BaMoSe₃ in P6₃/mmc, at 1 GPa by MACE-MPA-0 (machine-learned potential) => average volume per atom 24.8 A^3/atom
Bi₄SSe₅ in C2/m by DFT-PBEsol => average volume per atom 29.4 A^3/atom
SrHfSb in I4/mmm by SevenNet-l3i5 (machine-learned potential) => average volume per atom 29.3 A^3/atom
Sb₄S₃ in R3̄m by r2SCAN+rVV10 => average volume per atom 26.5 A^3/atom
NaCa3Ta4N8 in R-3m, +1.5% uniaxial strain along [11-20] by DFT (r2SCAN) => average volume per atom 12.1 A^3/atom
Mn₃Ir₄Ga in Pmmm, -0.8% biaxial strain in the (001) plane by DFT-PBEsol (remark: doubtful) => average volume per atom 13.1 A^3/atom
rock-salt InP in Fm3̄m by hybrid DFT (HSE06) => average volume per atom 20.6 A^3/atom [lab value: InP (F-43m): volume 25.27 Å³/atom (diffraction)]
Ru₄PtNi in P3m1 by DFT-PBEsol => average volume per atom 13.2 A^3/atom
ZrTi₅AlAs₂ in Amm2 by DFT (r2SCAN) => average volume per atom 17.1 A^3/atom
cubic CaSiO₃ perovskite, -1.5% uniaxial strain along [001] by DFT-PBEsol => average volume per atom 9.1 A^3/atom [lab value: unstrained CaSiO3 (P-1): volume 12.56 Å³/atom (diffraction)]
Sn₄GeSi₃ in Cm, +1.6% biaxial strain in the (001) plane by SevenNet-0 (machine-learned potential) => average volume per atom 28.4 A^3/atom
Al₆NP₃As₂ in Pm by DFT (r2SCAN) => average volume per atom 19.1 A^3/atom
Ag₅In₄ in I4/mmm by DFT-PBEsol => average volume per atom 19.4 A^3/atom
Be8Ta3Ti in Fmmm by HISS => average volume per atom 11.2 A^3/atom
Cr₂Co in Fd3̄m by PET-OMat-S (machine-learned potential) => average volume per atom 11.5 A^3/atom
Sn₄Si₇C in Pm, -1% biaxial strain in the (010) plane by PET-OMAD-S (machine-learned potential) => average volume per atom 21.7 A^3/atom
Ba₂SrMoO₆ in Fm3̄m by HSE12s => average volume per atom 15.6 A^3/atom
Cu₂MnSiSSe₃ in Cm by DFT (r2SCAN) => average volume per atom 20.8 A^3/atom
Ni₃S in C2/m, at 15 GPa by PET-OMAD-S (machine-learned potential) => average volume per atom 10.6 A^3/atom
In₄Al₃Sb₇ in R3m by DFT (r2SCAN) => average volume per atom 32.7 A^3/atom
Te in P3121, +2.4% uniaxial strain along [0001] by BLYP => average volume per atom 41.5 A^3/atom [lab value: unstrained Te (P3221): volume 33.77 Å³/atom (diffraction)]
CaMgCu₂As₂ in P3̄m1 by MACE-MPA-0 (machine-learned potential) => average volume per atom 18.5 A^3/atom
In₅C₃As in P6₃mc by DFT-PBEsol => average volume per atom 18.9 A^3/atom
Fe4CoAl2 in R-3m, at 4 GPa by MACE-MPA-0 (machine-learned potential) => average volume per atom 11.6 A^3/atom